Pb2ZnF6 (Fmm2, orthorhombic) by HSE -> formation energy from the elements -2.41 eV per atom
TiTc3Ir3B3 (P6_3mc, hexagonal) by r²SCAN -> ρ_calc 13.26 g/cm^3, cohesive energy 6.79 eV per atom, Fermi-level density of states 0.374 per eV per atom
Eu8Cl15F (P2_1/m, monoclinic) by r²SCAN+rVV10 -> formation energy from the elements -2.92 eV per atom
MnWF6 (R-3, rhombohedral) by r²SCAN -> calculated minimum direct energy gap 0.70 eV
Rb2ZnPdF6 (I4/m) by r²SCAN+rVV10 -> energy relative to competing phases 50 meV atom⁻¹
LiNbN2 (Pnma) by r²SCAN -> ρ_calc 4.50 g/cm^3, cohesive energy 5.54 eV per atom
UO3·H2O (Cc, monoclinic), NSP calculation by r²SCAN+rVV10 -> V/N 10.3 Å³ per atom [observed: UH2O4 (Pbca): volume = 12.59 Å³/atom (diffraction)]
Lu2Ni3Si5 (Ibam) by r²SCAN -> magnetic moment 0.00 Bohr magnetons per atom
Mo2AlC MAX phase by r²SCAN+rVV10 -> formation energy from the elements -0.18 eV per atom
Li2Hf3O7 (P21) by HSE -> calculated energy gap 6.23 eV
CsNbCl6 (F-43m, cubic) by r²SCAN+rVV10 -> magnetic moment 0.00 Bohr magnetons per atom
K3NaW2Tc2O12 (I-42d) by r²SCAN+rVV10 -> formation energy from the elements -2.19 eV per atom